PBE0@PBE run on ordered Sb2Se0.5Te2.5, nanosheet, strained +1% along both in-plane axes finished: calculated E_g^dir = 1.773 eV
PBE0@PBE run on Li4SbNbO6 [C2] finished: calculated E_g^dir = 4.383 eV
r²SCANh run on ordered Sc0.5In0.5N [P-6m2, No. 187], under uniaxial strain of +3.6% in the [0001] direction, other dimensions fixed finished: calculated E_g^dir = 1.466 eV
WC run on SnMg2SiN4 [I-4, No. 82], +1.5% uniaxial strain parallel to [100] finished: calculated E_g^dir = 2.525 eV
HSE06@PBE run on cubic WCaBa2O6 finished: calculated E_g^dir = 4.670 eV [measured: WCaBa2O6 (I4/m): band gap 3.6 eV (powder, diffuse reflectance)]
PBEsol0 run on ScGaAl2N4 [P-42m] finished: calculated E_g^dir = 5.429 eV
HSE06@PBE run on YAlO3 [Pnma] finished: calculated E_g^dir = 7.563 eV
PBE run on BiLi2PO6 [R3, No. 146] finished: calculated E_g^dir = 1.694 eV
GW (G₀W₀@LDA) run on HfKPBr2 [P-6m2, No. 187] finished: calculated E_g^dir = 2.277 eV
PBEsol run on Hf3S5Te, nanosheet finished: calculated E_g^dir = 1.421 eV
PBE+D3(BJ) run on ordered HfSe1.75Te0.25 [Pm, No. 6], biaxially strained by +3% in the (001) plane (remark: doubtful: the gap is so narrow that the bands may be crossed or inverted) finished: calculated E_g^dir = 0.170 eV
HSE03 run on TiZrPb2O6 [P4mm, No. 99] finished: calculated E_g^dir = 3.934 eV